First-principles data

Formula	Space group	Case	Method	Resistivity at 300 K [μΩ cm]	experimental value
Y3AlN	Pm-3m	+0.8% biaxial strain in the (111) plane	DFT-r2SCAN	26	-
PdSb2 (palladium diantimonide)	Pnnm	-	DFT-PBEsol	18	PdSb2 (pyrite-type cubic, Pa-3): resistivity = 75.9 μΩ cm (single crystal, 300 K, four-probe resistivity)
cubic Laves phase SrPd2	-	-	DFT-r2SCAN	19	-
MgSr2Al7	P-4m2	on the lattice of MgLa2Al7	DFT-PBEsol	18	-
Ca2MgGa3	R-3m	on the lattice of Ca2MgAl3	DFT-r2SCAN	18	-
NbZrTi2N4	Pmm2	on the lattice of HfZrTi2N4	DFT-PBEsol	25	-
Ta3W2V	P4/mmm	-	DFT-PBEsol	11	-
Heusler ScAg2In	-	-	DFT-r2SCAN	20	-
hcp silver	P63/mmc	-	DFT-r2SCAN	2	Ag (Fm-3m): resistivity = 1.62 μΩ cm (300 K, conductivity)
Mo2RuNi	Pmmm	-	DFT-PBEsol	18	-
ScAl2Si	Cmcm	-	DFT-PBEsol	24	-
SrZn3Ag2	P6/mmm	on the lattice of SrAu3Ag2	DFT-r2SCAN	19	-